PBEsol gives Ni6GaAl (P4/mmm) (at 4.5 GPa) a lattice constant a of 3.499 Å, a lattice constant c of 7.002 Å, a density of 8.697 g/cm³, a mean distance to the nearest neighbour of 2.472 Å, a shortest distance from Ni to its first shell of neighbours of 2.472 Å and a longest distance from Ni to its first shell of neighbours of 2.477 Å.
PBE+D3(BJ) predicts that As4P3Cl3 (Pc) (+2.25% biaxial strain in the (001) plane) has a lattice constant a of 3.764 Å, a lattice constant b of 10.19 Å, a lattice constant c of 13.16 Å, a density of 3.372 g/cm³, a mean distance to the nearest neighbour of 2.307 Å and a shortest distance from Cl to its first shell of neighbours of 2.249 Å.
rev-vdW-DF2 predicts that Zn2Ge3Sn3O8 (P4mm) has a lattice constant a of 3.806 Å, a lattice constant c of 17.88 Å, a density of 5.339 g/cm³ and a mean distance to the nearest neighbour of 2.097 Å.
PBE+U predicts that AgV₂Ba₂O₆ (I4/mmm) has a lattice constant a of 4.037 Å and a lattice constant c of 22.41 Å.
PBE gives ordered Mg₀.₅Zn₀.₅O (P4̄m2) (biaxially strained by -1.6% in the (110) plane) a lattice constant a of 3.288 Å, a lattice constant c of 4.490 Å, a density of 4.166 g/cm³, a mean distance to the nearest neighbour of 1.985 Å, a shortest distance from Zn to its first shell of neighbours of 2.001 Å and a longest distance from Zn to its first shell of neighbours of 2.001 Å.
PBEsol predicts that Al₈Cu₂RhTi (P422) has a lattice constant a of 6.129 Å, a lattice constant c of 4.947 Å, a density of 4.411 g/cm³ and a mean distance to the nearest neighbour of 2.517 Å.
PBE gives ordered Si₀.₅Ge₀.₅ (Cm) (biaxially strained by +0.8% in the (010) plane) a lattice constant a of 13.26 Å, a lattice constant b of 3.955 Å, a lattice constant c of 5.655 Å, a density of 3.738 g/cm³, a mean distance to the nearest neighbour of 2.415 Å and a shortest distance from Si to its first shell of neighbours of 2.383 Å.
r²SCAN gives ordered Ta₀.₂Nb₀.₈N (P6̄m2) a lattice constant a of 2.950 Å, a lattice constant c of 14.40 Å, a density of 9.526 g/cm³ and a mean distance to the nearest neighbour of 2.228 Å.
PBEsol predicts that AlGaPSb (Pmm2) (biaxially strained by -2% in the (010) plane) has a lattice constant a of 4.007 Å, a lattice constant b of 4.148 Å, a lattice constant c of 5.686 Å, a density of 4.383 g/cm³, a mean distance to the nearest neighbour of 2.441 Å and a shortest distance from Sb to its first shell of neighbours of 2.581 Å.
r²SCAN predicts that TaNbN2 (Pm) (+1% uniaxial strain along [100]) has a lattice constant a of 5.273 Å, a lattice constant b of 2.908 Å, a lattice constant c of 9.010 Å, a density of 10.88 g/cm³, a mean distance to the nearest neighbour of 2.081 Å and a shortest distance from Nb to its first shell of neighbours of 2.172 Å.
PBEsol gives Al₃PAs₂ (P3m1) a lattice constant a of 3.967 Å, a lattice constant c of 9.717 Å, a density of 3.282 g/cm³, a mean distance to the nearest neighbour of 2.412 Å, a shortest distance from As to its first shell of neighbours of 2.441 Å and a longest distance from As to its first shell of neighbours of 2.458 Å.
rev-vdW-DF2 gives WNbS₄ (P6̄m2) a lattice constant a of 3.244 Å, a lattice constant c of 12.23 Å, a density of 6.035 g/cm³ and a mean distance to the nearest neighbour of 2.445 Å.
PBEsol predicts that wurtzite AlP (P6₃mc) (uniaxial strain ε = +1% along [112̄0]) has a lattice constant a of 3.861 Å, a lattice constant c of 6.328 Å, a density of 2.341 g/cm³, a mean distance to the nearest neighbour of 2.367 Å, a shortest distance from P to its first shell of neighbours of 2.367 Å and a longest distance from P to its first shell of neighbours of 2.377 Å. Experimentally, unstrained AlP (cubic, F-43m) has a density of 2.4 g/cm³ (300 K).
PBEsol predicts that WOS (Cmmm) (-1% uniaxial strain along [100]) has a lattice constant a of 6.832 Å, a lattice constant b of 8.401 Å, a lattice constant c of 2.936 Å, a density of 9.141 g/cm³, a mean distance to the nearest neighbour of 2.111 Å and a shortest distance from S to its first shell of neighbours of 2.337 Å.
PBE gives MnCoLuO₄ (R3m) (biaxially strained by -3% in the (0001) plane) a lattice constant a of 3.345 Å, a lattice constant c of 25.52 Å, a density of 7.106 g/cm³, a mean distance to the nearest neighbour of 1.985 Å, a shortest distance from O to its first shell of neighbours of 1.932 Å and a longest distance from O to its first shell of neighbours of 2.001 Å.
PBE+D3(BJ) gives WNbS₃Se (P3m1) (biaxially strained by -1.6% in the (0001) plane) a lattice constant a of 3.203 Å, a lattice constant c of 12.16 Å, a density of 6.945 g/cm³, a mean distance to the nearest neighbour of 2.446 Å, a shortest distance from S to its first shell of neighbours of 2.406 Å and a longest distance from S to its first shell of neighbours of 2.446 Å.
PBE gives rutile TiO₂ (uniaxial strain ε = +2% along [001]) a lattice constant a of 4.615 Å, a lattice constant c of 3.027 Å, a density of 4.115 g/cm³, a mean distance to the nearest neighbour of 1.977 Å, a shortest distance from Ti to its first shell of neighbours of 1.977 Å and a longest distance from Ti to its first shell of neighbours of 1.992 Å. In experiments on unstrained TiO2 (rutile, P42/mnm), a = 4.593, c = 2.961 Å and the density is 4.23 g/cm³.
PBE+U gives NiMgLiF₆ (P3̄1c) a lattice constant a of 4.971 Å and a lattice constant c of 8.924 Å.
PBE predicts that ordered Ta₀.₂₅Nb₀.₇₅C (P6̄m2) (biaxially strained by +0.8% in the (0001) plane) has a lattice constant a of 3.736 Å, a lattice constant c of 8.851 Å, a density of 7.881 g/cm³, a mean distance to the nearest neighbour of 2.157 Å, a shortest distance from Ta to its first shell of neighbours of 2.157 Å and a longest distance from Ta to its first shell of neighbours of 2.205 Å.
PBE gives Cu₃AsSe₄ (I4̄2m) a lattice constant a of 5.638 Å, a lattice constant c of 11.19 Å, a density of 5.427 g/cm³, a mean distance to the nearest neighbour of 2.421 Å, a shortest distance from Se to its first shell of neighbours of 2.407 Å and a longest distance from Se to its first shell of neighbours of 2.506 Å. In the lab, it shows a = 5.57, c = 10.957 Å (tetragonal, sphalerite-like) and a density of 5.61 g/cm³.
PBE predicts that α-Ti₃Na₂Cl₈ has a lattice constant a of 7.287 Å, a lattice constant c of 20.20 Å, a density of 2.537 g/cm³ and a mean distance to the nearest neighbour of 2.581 Å. Measurements on it find a = 7.433, c = 19.721 Å (diffraction).
rev-vdW-DF2 gives SnGeSeTe (Pm) (external pressure of 1 GPa) a lattice constant a of 4.518 Å, a lattice constant b of 4.149 Å, a lattice constant c of 11.49 Å, a density of 6.134 g/cm³, a mean distance to the nearest neighbour of 2.726 Å and a shortest distance from Ge to its first shell of neighbours of 2.537 Å.
PBE gives W₄TaCN₄ (P6̄m2) (biaxially strained by +2% in the (0001) plane) a lattice constant a of 2.963 Å, a lattice constant c of 14.21 Å, a density of 15.13 g/cm³, a mean distance to the nearest neighbour of 2.215 Å, a shortest distance from Ta to its first shell of neighbours of 2.241 Å and a longest distance from Ta to its first shell of neighbours of 2.241 Å.
PBE+D3(BJ) predicts that ReWS₂Te₂ (P6̄m2) has a lattice constant a of 3.236 Å, a lattice constant c of 13.12 Å, a density of 9.618 g/cm³ and a mean distance to the nearest neighbour of 2.566 Å.
r²SCAN gives ZrAs₂ (Pnma) a lattice constant a of 6.838 Å, a lattice constant b of 3.709 Å, a lattice constant c of 9.094 Å, a density of 6.944 g/cm³, a mean distance to the nearest neighbour of 2.727 Å and a shortest distance from Zr to its first shell of neighbours of 2.792 Å. Measurements on it find a = 6.796, b = 3.685, c = 9.021 Å (single crystal, 170 K, single-crystal X-ray diffraction, on the paper's own axes).
r²SCAN gives FeScLa₂O₆ (R3̄) (external pressure of 10 GPa) (remark: doubtful: the run may have ended in a false, metastable or unconverged electronic or spin state) a lattice constant a of 5.518 Å, a lattice constant c of 13.12 Å, a density of 6.832 g/cm³, a mean distance to the nearest neighbour of 2.012 Å, a shortest distance from La to its first shell of neighbours of 2.403 Å and a longest distance from La to its first shell of neighbours of 2.770 Å.
PBE gives CrN (P6̄m2) (biaxially strained by +1.2% in the (112̄0) plane) a lattice constant a of 2.701 Å, a lattice constant c of 2.627 Å, a density of 6.660 g/cm³, a mean distance to the nearest neighbour of 2.029 Å, a shortest distance from Cr to its first shell of neighbours of 2.029 Å and a longest distance from Cr to its first shell of neighbours of 2.044 Å. In experiments on unstrained CrN (cubic, Fm-3m), the density is 6.14 g/cm³ (theoretical).
PBEsol gives TcReO₆ (P4/mmm) a lattice constant a of 5.296 Å, a lattice constant c of 3.745 Å, a density of 6.009 g/cm³ and a mean distance to the nearest neighbour of 1.872 Å.
PBE+U predicts that Al₃Au₆Eu₂ (R3̄c) has a lattice constant a of 8.522 Å and a lattice constant c of 21.95 Å. When it is measured, a = 8.38, c = 21.771 Å (single crystal, powder and single-crystal X-ray diffraction).
PBE+U predicts that FeLiNaF₅ (P1̄) has a lattice constant a of 5.452 Å, a lattice constant b of 5.852 Å and a lattice constant c of 7.460 Å.
PBE gives NbScO₄ (P4̄m2) (external pressure of 2 GPa) a lattice constant a of 3.505 Å, a lattice constant c of 5.227 Å, a density of 5.219 g/cm³, a mean distance to the nearest neighbour of 2.011 Å, a shortest distance from O to its first shell of neighbours of 1.973 Å and a longest distance from O to its first shell of neighbours of 2.049 Å.
PBEsol predicts that GaCd₂AgS₄ (Pmn2₁) has a lattice constant a of 8.066 Å, a lattice constant b of 6.888 Å, a lattice constant c of 6.580 Å, a density of 4.822 g/cm³ and a mean distance to the nearest neighbour of 2.368 Å. In the lab, it shows a = 8.139, b = 6.939, c = 6.601 Å (293 K, diffraction, on the paper's own axes) and a density of 4.7557 g/cm³ (orthorhombic, X-ray density).